| Compound | Space group | Case | Method | Remark | Result | observed |
|---|---|---|---|---|---|---|
| Sc2AuAl4Ge2 | I4/mmm | on the lattice of Sc2NiAl4Ge2 | r2SCAN | - | mean distance to the closest neighbouring atom 2.546 Å; ⟨dNN⟩ (Au site, 8-fold coordination) 2.494 Å | - |
| Ag2Cu3PdSn2 | Pm | - | PET-OMat-S (machine-learned potential) | - | atomic volume 16.5 Å³/atom | - |
| Co4Al3Ni | Immm | - | EAM (force field) | - | GH 38.67 GPa; VRH Young's modulus 106.3 GPa; ν_VRH 0.375; longitudinal acoustic velocity (polycrystalline average) 5.594 km s⁻¹; speed of sound (shear waves, polycrystal) 2.500 km s⁻¹; Debye characteristic temperature from elastic data 360.9 K | - |
| InSH | P-6m2 | - | r2SCAN | - | formation energy 0.06 eV per atom | - |
| SrCaAl2O5 | Cm | - | HSE06 | - | threshold energy for strong absorption (10 per micrometer) 6.480 eV; R(589 nm) 8.487 %; n at 589 nm 1.822; absorption index k at 589 nm 0.000; n at 193 nm 2.143; absorption index k at 193 nm 0.145 | - |
| CdHgS2 | R3m | +0.75% biaxial strain in the (10-10) plane | mBEEF | - | atomic volume 26.2 Å³/atom | - |
| GeSbGaTe4 | - | 2D sheet | r2SCAN+rVV10 | doubtful | valence band maximum below the vacuum level 4.67 eV | - |
| Rh3Al | Pmmn | - | vdW-DF | doubtful: it includes the strain energy of another functional's geometry | formation energy -0.42 eV per atom | - |
| ordered Nb0.5Ta0.5HfSi2 | Pmmm | - | PET-OMAD-S (machine-learned potential) | - | atomic volume 16.3 Å³/atom | - |
| LaMg5 | F-43m | - | PBEsol | - | ν_VRH 0.310; longitudinal acoustic velocity (polycrystalline average) 4.521 km s⁻¹; speed of sound (shear waves, polycrystal) 2.370 km s⁻¹; Debye characteristic temperature from elastic data 268.2 K | - |
| C11b niobium disilicide | I4/mmm | - | r2SCAN | - | calculated Eg 0.00 eV | NbSi2 (P6222): band gap 0 eV (a metal, no gap) |
| orthorhombic cadmium diphosphide | - | biaxial ε∥ = +2%, (100) plane | GLLB-SC | - | calculated Eg 2.27 eV | unstrained CdP2 (phase not stated): band gap 2.02 eV |
| ordered Ga0.875Al0.125N | Cm | 8 GPa | r2SCAN | - | calculated direct band gap 2.820 eV | - |
| KLiCdSe2 | C2/m | - | SevenNet-0 (machine-learned potential) | without LO-TO splitting | highest Γ-point phonon frequency 297 cm⁻¹ | - |
| Ba2ZnUO6 | Fm-3m | - | r2SCAN0 | - | calculated direct band gap 4.667 eV | - |
| CoNi7B4 | Amm2 | [001] axis strained uniaxially by +1% | PBEsol | - | density of states within about 0.4 eV of the Fermi energy 0.725 states/eV per atom; spin polarization near the Fermi level -6.38 %; maximum local spin moment 0.444 Bohr magnetons; E_strained − E_unstrained 0.979 meV atom⁻¹; uniaxial stress (tension positive) 3.599 GPa | - |
| L12 Ni3Fe | Pm-3m | biaxially strained by +4.5% in the (111) plane, cell otherwise fixed | PBEsol+SOC | - | magnetic moment 1.21 μB/atom | unstrained Ni3Fe (Cu3Au type, Pm-3m): saturation moment per atom 1.2 μB (ordered, approximate) |
| USbSe | P4/nmm | - | HSE06 | - | calculated Eg 0.00 eV | - |
| NaSbV4O12 | P-1 | biaxial ε∥ = +3%, (001) plane | PBEsol | - | calculated direct band gap 1.635 eV | - |
| VCo2Pb | I4/mmm | at the lattice parameters of VCo2Ge | HSE06 | - | magnetic moment 0.75 μB/atom | - |
| Sc5Co4Pd | P4/mmm | - | r2SCAN | - | density of states within about 0.2 eV of the Fermi energy 0.497 states/eV per atom | - |
| cubic perovskite strontium ferrate(IV) | - | biaxial ε∥ = +1%, (111) plane | PBEsol | - | atomic volume 11.1 Å³/atom | - |
| Hf2ZrGeSe8 | Cmmm | - | SevenNet-l3i5 (machine-learned potential) | - | atomic volume 26.6 Å³/atom | - |
| BeZn3Se2Te2 | Pmm2 | - | SG4 | - | longitudinal acoustic velocity (polycrystalline average) 4.236 km s⁻¹; speed of sound (shear waves, polycrystal) 2.281 km s⁻¹; Debye characteristic temperature from elastic data 264.5 K | - |
| NbPt3S4Se4 | P-6m2 | - | rev-vdW-DF2 | - | calculated Eg 0.00 eV | - |
| BaLaNO | R3m | biaxial ε∥ = -2.4%, (0001) plane | PBEsol | - | atomic volume 18.8 Å³/atom | - |
| ordered Ba0.75Sr0.25O | Amm2 | - | rSCAN | - | direction-averaged hole mass mh (harmonic mean) 2.068 mₑ | - |
| ordered AgTe0.25Se0.25S1.5 | P1 | - | PET-OMat-S (machine-learned potential) | - | formation energy -0.01 eV per atom | - |
| Zr2Si | I4/mmm | - | r2SCAN+D3(BJ) | - | atomic volume 19.2 Å³/atom | Zr2Si (I4/mcm): volume 19.29 Å³/atom (diffraction) |
| C12H4Br4O2 | P2_1/c | 2 GPa | PET-OMAD-S+D3(BJ) (machine-learned potential) | - | lowest zone-center optical phonon frequency (negative if imaginary) 43.26 cm⁻¹ | - |
| SiH4 (silicon tetrahydride) | C2/c | - | LDA | - | calculated direct band gap 5.990 eV | - |
| FeCo5Pd | R3m | - | EAM (force field) | - | atomic volume 11.9 Å³/atom | - |